Computed values

Within LDA, K2TeI6 in Fm-3m is found to have a theoretical smallest direct gap of 1.487 eV. Bi2Te2O7 in C2/m was studied in DSH, where its theoretical smallest direct gap equals 4.995 eV. Ga3BP4 in P-4m2 (+0.75% biaxial strain in the (001) plane) was studied in DSH, where its theoretical smallest direct gap equals 1.505 eV. Within r2SCAN, LiZrNO in Pmmn is found to have a theoretical smallest direct gap of 2.141 eV. CsRbPb2STe2 in Cm was studied in PBEsol, where its theoretical smallest direct gap equals 1.270 eV. Within r2SCAN0, Ba2YAg5S6 in C2/m ((010) plane strained biaxially by +0.5%) is found to have a theoretical smallest direct gap of 3.204 eV. Co2SbAsSe2 in P21 was studied in HSE06, where its theoretical smallest direct gap equals 1.474 eV. ordered Sc0.5Al0.5N in P3m1 ((11-20) plane strained biaxially by -1%) was studied in HSE06, where its theoretical smallest direct gap equals 4.545 eV. Within DD-r2SCANH, ZnS in R3m is found to have a theoretical smallest direct gap of 3.900 eV. In the lab, ZnS (sphalerite, F-43m) shows a band gap of 3.7 eV (0 K). Within evGW@r2SCAN, ZrAs2O6F2 in P-3m1 is found to have a theoretical smallest direct gap of 7.954 eV. Within SCAN, BaSrBiSbO6 in R3 is found to have a theoretical smallest direct gap of 3.187 eV. Within vdW-DF3-opt1, BSH in P21/m is found to have a theoretical smallest direct gap of 2.933 eV. Within HSE06, LiNbO3-type MgTiO3 in R3c (-0.5% uniaxial strain along [0001]) is found to have a theoretical smallest direct gap of 5.249 eV. As measured, unstrained MgTiO3 (R-3) has a band gap of 3.7 eV (298 K). TiTeSe4 in C2/m (fixed ZrTeSe4 cell) was studied in optB88-vdW, where its theoretical smallest direct gap equals 0.251 eV. SrCaAuSb in F-43m (-0.75% [100] uniaxial strain) was studied in evGW0@r2SCAN, where its theoretical smallest direct gap equals 0.835 eV. Within HSE06, rock salt SrO in Fm-3m is found to have a theoretical smallest direct gap of 4.863 eV. In the lab, SrO (Fm-3m) shows a smallest direct gap of 5.79 eV (NaCl type, single crystal, 2 K, direct gap at X point). Zn3NCl2I in Pm was studied in HSE06, where its theoretical smallest direct gap equals 2.523 eV. Within GW (G₀W₀@PBE), TiSi2C3 in P3m1 (under an applied pressure of 15 GPa) is found to have a theoretical smallest direct gap of 1.838 eV. Within B3LYP, GaAl2P3 in Imm2 is found to have a theoretical smallest direct gap of 3.273 eV. Within HSE06, BeMg4S4Te in R3m is found to have a theoretical smallest direct gap of 1.940 eV and a reciprocal of the direction-averaged inverse hole effective mass of 0.413 m₀. Within HSE06, ordered Mg0.25Hg0.75Se0.25Te0.75 in R3m is found to have a theoretical smallest direct gap of 0.425 eV. Within PBEsol, CsRbSn2O3 in R-3m is found to have a theoretical smallest direct gap of 0.974 eV. Within HSE06, Be4SeTe3 in P-4m2 (at 4 GPa) is found to have a theoretical smallest direct gap of 2.453 eV. LiGaSe2 in P-4m2 was studied in PBEsol+SOC, where its theoretical smallest direct gap equals 1.147 eV. In the lab, LiGaSe2 (Pna21) shows a band gap of 3.66 eV (at 80 K, from the optical absorption edge, on a single crystal).